Computed values

DFT-PBE predicts that AuCu2Sn (space group F-43m) has a mean density of states in a window of roughly ±0.2 eV centred on E_F of 0.251 states/eV per atom and an average band velocity magnitude at E_F of 10.18 10⁵ m/s.
DFT-PBE gives Mg2MnO4Zn (space group P4mm) (remark: not the ground state) a mean density of states in a window of roughly ±0.2 eV centred on E_F of 0.061 states/eV per atom, a near-E_F spin polarization of 26.65 % and a max. atomic spin moment m_s of 4.879 μB.
DFT-PBEsol gives B2 IrAl (space group Pm-3m) (remark: doubtful) a mean density of states in a window of roughly ±0.2 eV centred on E_F of 0.234 states/eV per atom.
DFT-PBE predicts that fcc palladium has a mean density of states in a window of roughly ±0.2 eV centred on E_F of 2.246 states/eV per atom, an average band velocity magnitude at E_F of 2.748 10⁵ m/s, a VRH shear modulus G of 42.81 GPa, a VRH-averaged elastic modulus E of 118.4 GPa, an elastic stiffness c11 of 200.7 GPa and an elastic stiffness c12 of 153.0 GPa. When it is measured, the shear modulus is 44 GPa (ultrasonic pulse-echo overlap), the Young's modulus is 117 GPa (cold worked), the C11 is 227.1 GPa (single crystal, 300 K) and the C12 is 175.2 GPa (280 K).
DFT (LDA) gives CHf2N (space group R-3m) a mean density of states in a window of roughly ±0.2 eV centred on E_F of 0.222 states/eV per atom and an average band velocity magnitude at E_F of 9.176 10⁵ m/s.
TPSS gives HNNb (space group Pmn21) a mean density of states in a window of roughly ±0.2 eV centred on E_F of 0.711 states/eV per atom.
WC gives Ca2P (space group R-3m) (-1% biaxial strain in the (0001) plane) a mean density of states in a window of roughly ±0.2 eV centred on E_F of 0.592 states/eV per atom and an average band velocity magnitude at E_F of 3.017 10⁵ m/s.
DFT (r2SCAN) predicts that KEuAg2As2 (space group P-3m1) (remark: doubtful) has a mean density of states in a window of roughly ±0.2 eV centred on E_F of 0.562 states/eV per atom and a near-E_F spin polarization of 63.74 %.
DFT-PBEsol gives NRe3 (space group P-6m2) (+1% equibiaxial strain in (11-20)) (remark: doubtful: the k-mesh, or the interpolation on it, may be too coarse) a mean density of states in a window of roughly ±0.2 eV centred on E_F of 0.450 states/eV per atom and an average band velocity magnitude at E_F of 5.928 10⁵ m/s.
DFT-PBEsol gives Li2GeMoS6 (space group R-3) a mean density of states in a window of roughly ±0.2 eV centred on E_F of 0.262 states/eV per atom.
PW91 predicts that CaCu4Lu2Zr (space group R-3m) (ε = +1.5% along [0001], all other strain components zero) has a mean density of states in a window of roughly ±0.2 eV centred on E_F of 0.758 states/eV per atom.
LDA (VWN) predicts that FePtNi6 (space group Pmm2) (-1.5% biaxial strain in the (001) plane) has a mean density of states in a window of roughly ±0.2 eV centred on E_F of 1.290 states/eV per atom, a near-E_F spin polarization of -69.96 % and a max. atomic spin moment m_s of 2.872 μB.
DFT-PBEsol gives C15 Fe2Zr (space group Fd-3m) (ε = -2.25% along [110], all other strain components zero) a mean density of states in a window of roughly ±0.2 eV centred on E_F of 0.937 states/eV per atom, a near-E_F spin polarization of -13.98 %, a max. atomic spin moment m_s of 1.689 μB and a uniaxial stress (tension positive) of -6.682 GPa. Experiment gives unstrained Fe2Zr (Fd-3m) an ordered moment of 2.11 μB (single crystal, for Fe, 4.2 K, polarized and unpolarized neutron diffraction).
DFT-PBE gives Ni5Au2 (space group C2/m) a mean density of states in a window of roughly ±0.2 eV centred on E_F of 1.711 states/eV per atom, a near-E_F spin polarization of -77.67 % and a max. atomic spin moment m_s of 0.552 μB.
DFT-PBEsol gives SnGe2 (space group C2/m) (+3% biaxial strain in the (001) plane, other dimensions held) a mean density of states in a window of roughly ±0.2 eV centred on E_F of 0.075 states/eV per atom, a strain energy of 18.04 meV/atom and an average in-plane stress (tensile positive) of 3.485 GPa.
DFT-PBEsol predicts that a two-dimensional crystal of SSeTi has a mean density of states in a window of roughly ±0.2 eV centred on E_F of 0.211 states/eV per atom.
AM05 gives ordered Sn0.1Si0.4Ge0.5 (space group R3m) (-0.5% equibiaxial strain in (10-10)) a mean density of states in a window of roughly ±0.2 eV centred on E_F of 0.049 states/eV per atom.
PBE+rVV10L gives ordered VS1.5Te0.5 (space group P3m1) a mean density of states in a window of roughly ±0.2 eV centred on E_F of 0.600 states/eV per atom, a near-E_F spin polarization of -47.11 % and a max. atomic spin moment m_s of 0.778 μB.
DFT-PBE predicts that niobium disilicide (space group I4/mmm) (at the lattice parameters of MoSi2) has a mean density of states in a window of roughly ±0.2 eV centred on E_F of 0.317 states/eV per atom and an average band velocity magnitude at E_F of 6.827 10⁵ m/s.
DFT-PBEsol gives Fe2Co2N (space group P4/mmm) a mean density of states in a window of roughly ±0.2 eV centred on E_F of 0.913 states/eV per atom, a near-E_F spin polarization of -44.70 % and a max. atomic spin moment m_s of 2.324 μB.
PW91 gives NbW3 (space group Cmmm) (-3% equibiaxial strain in (001)) a mean density of states in a window of roughly ±0.2 eV centred on E_F of 0.446 states/eV per atom, a strain energy of 46.15 meV/atom and an average in-plane stress (tensile positive) of -15.63 GPa.
revTPSS predicts that AsMgPSi (space group R3m) has a mean density of states in a window of roughly ±0.2 eV centred on E_F of 0.338 states/eV per atom and an average band velocity magnitude at E_F of 3.423 10⁵ m/s.
rSCAN gives Hf2NbSc (space group Pmm2) (-1.5% equibiaxial strain in (001)) a mean density of states in a window of roughly ±0.2 eV centred on E_F of 0.835 states/eV per atom and an average band velocity magnitude at E_F of 3.176 10⁵ m/s.
DFT-PBE predicts that NiPt (space group R-3m) has a mean density of states in a window of roughly ±0.2 eV centred on E_F of 1.426 states/eV per atom, an average band velocity magnitude at E_F of 3.399 10⁵ m/s, a near-E_F spin polarization of -63.74 % and a max. atomic spin moment m_s of 0.786 μB. In the lab, Ni0.5Pt0.5 (alloy, Fm-3m) shows an ordered moment of 0.28 μB (for Ni, magnetic diffuse neutron scattering).